compound; space group; case; lab value; theory; remark; result
orthorhombic CoFe (010); Cmmm, #65; slab thickness = 4.0 Å; -; PBE; -; work function φ 4.81 eV
orthorhombic Zn3CdMgSe5; Imm2, #44; -; -; PBEsol; without LO-TO splitting; maximum zone-center phonon frequency (no LO-TO splitting) 326 cm^-1
monoclinic ZnCdO2; Cm, #8; -; -; PBE; -; shortest interatomic distance 1.985 Å
rhombohedral Ti2FeMnO6; R3, #146; -; -; PBEsol; "not the ground state; doubtful: the average over energy may be far from the value at the Fermi level itself, and can even change the other way"; "electronic density of states near the Fermi level (within about 0.4 eV) 0.456 states/eV per atom; spin polarization near EF -57.56 %"
Ru2PAs; Pmc21; (010) surface, 6.5 Å film; -; vdW-DF-cx; doubtful: it includes the strain energy of another functional's geometry; surface energy γ 2.43 J m-2
tetragonal Co2SiO4; I41/amd, #141; Al_Si center, substitution level 1/4; -; AM05; doubtful: it includes the strain energy of another functional's geometry; substitutional energy 0.10 eV
Ge2Sb4Se3Te5; -; Va_Te^{0} center (site 1 of 5) in a sheet, periodic cell with 28 atoms; -; HSE06@PBE; doubtful; E_vac − E_VBM 5.53 eV
zinc-blende InP (110); F-43m, #216; slab thickness = 8.4 Å; electron affinity 4.4 eV ((110) face, derived from the photoelectric threshold); HSE06@PBE; -; electron affinity 3.80 eV
Ag2S; Cmcm; (100) surface, 9.2 Å film; -; r²SCAN+D3(BJ)-ATM; doubtful: it includes the strain energy of another functional's geometry; surface energy γ 0.39 J m-2
γ-InSe; R3m, #160; free-standing 2D crystal, 2 monolayers; -; r²SCAN+D3(BJ); -; E_vac − E_VBM 5.91 eV
rock-salt ScP (001); Fm-3m, #225; slab thickness = 10.6 Å; -; MACE-MPA-0 (machine-learned potential); -; surface energy γ 0.86 J m-2
cubic BiNa3 (110); -; slab thickness = 8.1 Å; -; r2SCAN; doubtful; work function φ 3.58 eV